First-principles data

LiInSn2O6 (R3) by DFT-PBEsol → density 6.309 g/cm³, mean distance to the nearest neighbour 2.057 Å, lattice constant a 5.353 Å, lattice constant c 14.48 Å, mean distance from the Sn site to its 6 nearest neighbours 2.088 Å
Ga4Al2P5As (Pmm2), at 2 GPa by r2SCAN0+D4 → calculated smallest direct gap 3.044 eV
LiBiSn<sub>2</sub>O<sub>6</sub> (P4/mmm, no. 123) by DFT-PBE → shear modulus (Hill average) 67.27 GPa, Young's modulus (Hill average) 175.0 GPa, elastic constant C11 266.1 GPa, elastic constant C12 71.71 GPa, elastic constant C13 93.06 GPa
SnF<sub>2</sub> (stannous fluoride) (P4<sub>1</sub>2<sub>1</sub>2, no. 92) by DFT (r2SCAN) → mean electronic relative permittivity 3.078, long-wavelength refractive index (mean over directions) 1.754, birefringence (extraordinary less ordinary index) 0.014
LaYTa<sub>2</sub>O<sub>8</sub> (P2, no. 3), under biaxial strain of +2.4% in the (001) plane by DFT-PBE → lattice constant a 5.367 Å, lattice constant b 5.806 Å, lattice constant c 5.335 Å, density 7.210 g/cm³, mean distance to the nearest neighbour 2.012 Å, shortest distance from Ta to its first shell of neighbours 1.896 Å
CuGaO<sub>2</sub> (copper gallium oxide) (Cmc2<sub>1</sub>, no. 36), under an applied pressure of 2.5 GPa by DFT-PBE → volume 11.9 Å³ per atom; vs measured: CuGaO2 (R-3m) at ambient pressure: volume 11.32 Å³/atom (diffraction)
SnMoSe<sub>4</sub> (P-3m1, no. 164) by PBE+D3(BJ) → density of states within about 0.4 eV of the Fermi level 0.281 states/eV per atom
BiTiBaNaO6 (F-43m), at 3 GPa by DFT (r2SCAN) → lattice constant a 8.046 Å, density 6.545 g/cm³, mean distance to the nearest neighbour 2.141 Å, shortest distance from Na to its first shell of neighbours 2.845 Å, longest distance from Na to its first shell of neighbours 2.845 Å, change in volume -1.840 %
HfNb2N3 (I4/mmm), +1% biaxial strain in the (110) plane by DFT (r2SCAN) → density of states within about 0.2 eV of the Fermi level 0.307 states/eV per atom, energy relative to the unstrained cell 4.559 meV/atom, mean in-plane stress, positive in tension 6.372 GPa
RbK2VO4 (P-1) by PBE+U → largest spin moment on one atom 0.000 μB
BSnN2Cl (I-4m2) by PET-MAD-S 1.6 (machine-learned potential) → formation energy -0.32 eV per atom
Cs<sub>2</sub>PtC<sub>2</sub> (P-3m1, no. 164) by DFT-PBE → calculated band gap 1.28 eV
YCrGe2 (Cmcm) by PET-OMat-S (machine-learned potential) → volume 20.0 Å³ per atom
TiPtAl<sub>2</sub> (Fm-3m, no. 225) by DFT-PBEsol → magnetic moment 0.52 μB per atom
ZnSnN<sub>2</sub> (zinc tin nitride) (P3m1, no. 156) by DFT-PBEsol → lowest optical phonon at the zone centre (negative if imaginary) 90.02 cm⁻¹
ScIn<sub>2</sub>Al<sub>2</sub>N<sub>5</sub> (R3m, no. 160) by DFT-PBEsol → hole mass (harmonic mean over directions) 0.671 m_e